Within SevenNet-l3i5 (machine-learned potential), ordered In0.5Ga0.5Sb (space group P3m1) is found to have a volume per atom of 33.2 Å^3/atom.
InSc2Y3N6 (space group P2/m) was studied in DFT-r2SCAN, where its hole conductivity effective mass (directional harmonic mean) equals 0.524 m0.
1T-titanium diselenide was studied in LDA (VWN), where its electronic DOS in a window of about ±0.2 eV centered on the Fermi energy equals 0.326 states/eV per atom and its mean magnitude of the group velocity on the Fermi surface equals 4.253 10⁵ m/s.
PtZrS4 (space group P2/m) (ε_biax = -3% in the (100) plane) was studied in PBE+D3(BJ) (remark: doubtful), where its CBM effective mass equals 0.64 m0.
Within PET-OMAD-S (machine-learned potential), MoW2S9 (space group Cmmm) is found to have a volume per atom of 27.0 Å^3/atom.
Te2V2O9 (space group Fdd2) (ε_biax = -1.5% in the (001) plane) was studied in PET-OMat-S (machine-learned potential), where its volume per atom equals 13.7 Å^3/atom. Measurements on unstrained Te2V2O9 (Fdd2) find a volume of 13.21 Å³/atom (diffraction).
Within PET-OMAD-S (machine-learned potential), pyrite iridium diselenide is found to have a lowest optical-branch frequency at the BZ center (negative for an imaginary mode) of 79.84 cm-1.
YLiPCl (space group R3m) (ε_biax = +1.5% in the (0001) plane) was studied in r2SCAN+rVV10, where its volume per atom equals 22.5 Å^3/atom.
Ta4Ge3C (space group P-43m) was studied in SCAN, where its calculated band gap E_g equals 0.00 eV.
Within DFT-PBEsol, GaKGeO4 (space group P6_3) (remark: doubtful) is found to have a hole conductivity effective mass (directional harmonic mean) of 2.793 m0.
Within DFT-r2SCAN, BiGaZr2 (space group Amm2) (sheared by +4.5% between the [001] and [010] axes) is found to have an electronic DOS in a window of about ±0.2 eV centered on the Fermi energy of 0.322 states/eV per atom and a mean magnitude of the group velocity on the Fermi surface of 3.737 10⁵ m/s.
Within DFT-PBE, VTiW2O8 (space group Immm) (ε_biax = +1.2% in the (001) plane) (remark: not the ground state; doubtful) is found to have a net spin moment of 0.21 μB per atom.
Within PET-OMat-S (machine-learned potential), WInO3 (space group Pm-3m) (initial symmetry R-3c) is found to have a volume per atom of 13.5 Å^3/atom.
Within DFT-PBEsol, zinc-blende Sn0.5Ge0.5 (at 4 gigapascals) is found to have a lattice parameter a of 5.981 angstrom, a density of 5.939 g/cc and a mean distance to the closest neighbouring atom of 2.590 angstrom.
Fe2AsBr (space group P-6m2) was studied in DFT-PBEsol, where its electronic DOS in a window of about ±0.2 eV centered on the Fermi energy equals 0.924 states/eV per atom, its mean magnitude of the group velocity on the Fermi surface equals 2.098 10⁵ m/s, its spin polarization near the Fermi level equals -49.77 % and its maximum local spin moment equals 1.871 μ_B.
Within LAK, Ta3AlC2 (space group P63/mmc) (+2% uniaxial strain along [0001], other dimensions held) is found to have an electronic DOS in a window of about ±0.4 eV centered on the Fermi energy of 0.157 states/eV per atom.
GaVO4 (space group Pmc21) was studied in DFT-PBE, where its calculated band gap E_g equals 1.36 eV.
Within DFT-r2SCAN, YGaAl2N4 (space group P-42m) (remark: without LO-TO splitting) is found to have a highest optical phonon frequency at Γ of 715 cm-1.
Within DFT-PBEsol, FeSn2 (space group I4/mcm) (spins alternating (110) planes) is found to have a volume per atom of 18.1 Å^3/atom. As measured, FeSn2 (I4/mcm) has a volume of 18.97 Å³/atom (diffraction).
Within DFT-PBE, geikielite (magnesium titanate) is found to have a lowest optical-branch frequency at the BZ center (negative for an imaginary mode) of 215.5 cm-1, an average ε_∞ of 4.701, an isotropically averaged refractive index n(λ → ∞) of 2.168 and a birefringence (n_e − n_o) of -0.306. Measurements on it find a refractive index of 2.19 (geikielite (hexagonal), mean index).
Within PET-OMAD-S (machine-learned potential), SnNb2WS8 (space group C2/m) (remark: without LO-TO splitting) is found to have a highest optical phonon frequency at Γ of 368 cm-1.
Within DFT (LDA), ordered Ga0.5Al0.5Sb0.25P0.25As0.5 (space group Aem2) (ε_biax = -3% in the (010) plane) is found to have a CBM effective mass of 0.14 m0.
Ge3C (space group P3m1) was studied in rSCAN, where its electronic DOS in a window of about ±0.2 eV centered on the Fermi energy equals 0.085 states/eV per atom.
Within BLYP, TaTi (space group Pmm2) is found to have a formation enthalpy of 0.09 eV per atom.